Calculated properties

In2BiSe(100) surface in I4_1/amd | r²SCAN+rVV10 | workfunction: 4.20 eV
Fe3Al in Fm-3m, (110) surface | DFT (r2SCAN) | E_surf: 2.10 J/m²
Zr2AlSb3 in P-4m2 | vdW-DF-cx | heat of formation: -0.63 eV atom⁻¹
AgMgGaSe3 in Cm | DFT (r2SCAN) | total magnetic moment per atom: 0.00 μB/atom
Ti4BN2 in Cmcm | PBEsol+DMFT at 600 K with a fixed double counting, paramagnetic | E_g (DMFT, paramagnetic): 0.0 eV | DMFT quasiparticle mass enhancement m*/m_b: 1.16 | DMFT-calculated electronic heat capacity coefficient per f.u.: 7.0 mJ/(mol K²) | maximum instantaneous local moment along a single axis (DMFT): 1.52 Bohr magnetons | largest long-lived local moment of the paramagnet along a single axis from dynamical mean-field theory: 0.08 Bohr magnetons
Ti6PdGe in Pm-3 | DFT (r2SCAN) | shear modulus of elasticity: 62 GPa | Young's modulus: 162 GPa
ordered LiTe0.5S1.5 in P2_1/c | HSE06, with r²SCAN's spin-orbit correction | theoretical cell absorber E_g: 1.59 eV; vs experiment: band gap 1.95 eV (powder, diffuse reflectance)
crystalline pyrazine (C4H4N2) | CCSD(T) on pairs of molecules (with Hartree-Fock, MP2 and D4 for the rest) | lattice energy at the CCSD(T) level: 60.6 kJ/mol